Calculated properties

ThOF2 (Pmmn) | SCAN | V/N 12.5 Å3/atom
Ag3AuIn8 (I4122) | GGA-PBEsol | V/N 21.8 Å3/atom
CrB-type NbB | WC | V/N 11.3 Å3/atom [experiment: volume 11.39 Å³/atom (diffraction)]
Cs2MnBr4 (I4/mmm) | r2SCAN+rVV10 (remark: not the ground state) | V/N 36.0 Å3/atom [experiment: Cs2MnBr4 (Pnma): volume 38.27 Å³/atom (diffraction)]
Ga4SbAs3 (Cm) | MACE-MPA-0 (machine-learned potential) | V/N 25.2 Å3/atom
Gd3In5O12 (Ia-3d) | PET-OMat-S (machine-learned potential) | V/N 14.5 Å3/atom
Sc2FeGa4Sn2 (I4/mmm), ε_biax = -0.75% in the (001) plane | LDA | V/N 17.7 Å3/atom
Co3Ni7 (Amm2), [100] axis strained uniaxially by -1% | EAM (force field) | V/N 11.6 Å3/atom
Ba4TeSI2 (P2/m) | GGA-PBEsol | V/N 38.7 Å3/atom
Mg3Pd4Ga2 (P-3m1), ε_biax = -2.4% in the (0001) plane | HSE | V/N 15.1 Å3/atom
Sc4In3N7 (I4/mmm), I4/mmm configuration, 57% heteroatomic pairs | HSE | V/N 11.9 Å3/atom
TiAl2 (Pmmn), ε_biax = -1.5% in the (001) plane | r²SCAN | V/N 16.0 Å3/atom [experiment: unstrained TiAl2 (Cmmm): volume 16.09 Å³/atom (diffraction)]
C5H8F4N2O (C2/c), at 2 GPa | rVV10 | V/N 7.9 Å3/atom [experiment: C5H8F4N2O (C2/c) at ambient pressure: volume 9.04 Å³/atom (93 K, diffraction)]
In3B2As5 (Imm2), ε_biax = +3% in the (100) plane | GGA-PBEsol | V/N 22.3 Å3/atom
In2Al3N3P2 (R3m), +1.5% uniaxial strain along [0001] | r²SCAN | V/N 16.1 Å3/atom
Mo3PtS7Te (Pm), -2.4% uniaxial strain along [100] | GFN1-xTB (tight binding) (remark: doubtful: it relaxed to a cell whose proportions differ from the given one's by over 8%) | V/N 18.5 Å3/atom